DFT results

InAlSb2 (P-4m2) | DFT-PBE | volume 33.3 Å³ per atom
HgZnSeTe (R3m), -3% uniaxial strain along [0001] | Stillinger-Weber (force field) | volume 27.9 Å³ per atom
α-trisilicon tetranitride, +0.75% biaxial strain in the (0001) plane | DFT-PBE | volume 10.8 Å³ per atom [observed: unstrained Si3N4 (P31c): volume = 10.49 Å³/atom (diffraction)]
hexagonal Ta3AlC2 (P63/mmc, no. 194), -1% biaxial strain in the (0001) plane | DFT-PBE | volume 13.2 Å³ per atom [observed: unstrained Ta3AlC2 (P63/mmc): volume = 13.32 Å³/atom (293 K, diffraction)]
trigonal PbSi3C2Ge2 (P3m1, no. 156), at 12 GPa | DFT-PBE | volume 15.0 Å³ per atom
trigonal ordered Sn0.375Si0.125Ge0.5 (P3m1, no. 156) | DFT-PBE | volume 27.8 Å³ per atom
In2TlScI6 (Fm-3m), at 8 GPa | DFT (LDA) | volume 33.5 Å³ per atom
monoclinic TiSi2O6 (C2/c, no. 15) | DFT-PBEsol | volume 11.7 Å³ per atom
spinel dicobalt silicate | PET-OMat-S (machine-learned potential) | volume 9.8 Å³ per atom [observed: Co2SiO4 (Pnma): volume = 10.57 Å³/atom (diffraction)]
rhombohedral Al2PBi (R-3m, no. 166) | DFT-r2SCAN | volume 20.7 Å³ per atom
monoclinic ordered NaAl0.5In0.5Si2O6 (C2, no. 5), -1.2% biaxial strain in the (001) plane | DFT-PBE | volume 11.0 Å³ per atom
rhombohedral Sr2N (distrontium nitride) (R-3m, no. 166), +1% uniaxial strain along [0001] | DFT-PBE | volume 30.8 Å³ per atom
cubic ordered Sn0.625Ge0.375 (P-43m, no. 215) | DFT (LDA) | volume 29.1 Å³ per atom
9R copper | PET-OMAD-S (machine-learned potential) | volume 11.3 Å³ per atom [observed: Cu (Fm-3m): volume = 11.50 Å³/atom (diffraction)]
tetragonal LaNiBN (P4/nmm, no. 129), +0.8% biaxial strain in the (110) plane | DFT-r2SCAN | volume 13.1 Å³ per atom [observed: unstrained LaNiBN (P4/nmm): volume = 13.29 Å³/atom (diffraction)]
orthorhombic Pb3ZrTi2O9 (Cmm2, no. 35) | r²SCAN+rVV10 (remark: doubtful: it relaxed to a cell whose proportions differ from the given one's by over 8%) | volume 13.3 Å³ per atom
trigonal ordered Sn1.5Ge0.5C (P3m1, no. 156) | DFT (LDA) | volume 18.7 Å³ per atom
trigonal ordered Cd0.5Hg0.5Te (P3m1, no. 156) | rev-vdW-DF2 | volume 35.7 Å³ per atom
hcp Nb (P63/mmc) | DFT-PBE | volume 18.7 Å³ per atom [observed: Nb (Im-3m): volume = 17.98 Å³/atom (diffraction)]
monoclinic Mg5Cd2O7 (C2/m, no. 12) | PET-OMat-S (machine-learned potential) | volume 10.9 Å³ per atom
Ga2O3 (R-3), +1.2% uniaxial strain along [0001] | DFT-PBEsol | volume 10.3 Å³ per atom [observed: unstrained Ga2O3 (C2/m): volume = 10.44 Å³/atom (273 K, diffraction)]
rhombohedral ordered In0.8Ga0.2As (R3m, no. 160), at 1 GPa | PET-MAD-S 1.6 (machine-learned potential) | volume 26.9 Å³ per atom
monoclinic ordered Sn0.5Ge0.5Si2N4 (Pm, no. 6), -1.2% uniaxial strain along [100] | GFN1-xTB (tight binding) | volume 11.7 Å³ per atom
orthorhombic ZrMoIr2Si2 (Pmc21, no. 26), at 2 GPa | CHGNet 0.3.0 (machine-learned potential) | volume 15.1 Å³ per atom
rhombohedral SrAl2HfO6 (R32, no. 155) | DFT-PBEsol | volume 10.2 Å³ per atom
fluorite titanium(IV) oxide | SevenNet-0 (machine-learned potential) | volume 9.3 Å³ per atom [observed: TiO2 (P42/mnm): volume = 10.41 Å³/atom (diffraction)]
orthorhombic Ba2Cu2VO5 (Cmmm, no. 65) | PBE+U | volume 15.8 Å³ per atom
TaMo (Cmmm) | DFT-r2SCAN | volume 16.8 Å³ per atom
La2ScGaO6 (P4/mmm) | MACE-MPA-0 (machine-learned potential) | volume 12.7 Å³ per atom
InAlN2 (Cm), +1.6% biaxial strain in the (001) plane | MACE-MPA-0 (machine-learned potential) | volume 13.3 Å³ per atom
Ti4NbN5 (I4/m), +1.5% biaxial strain in the (001) plane | PET-OMat-S (machine-learned potential) | volume 10.1 Å³ per atom
MoSSe (P63mc), +0.8% uniaxial strain along [1-100] | PET-OMat-S+D3(BJ) (machine-learned potential) | volume 18.6 Å³ per atom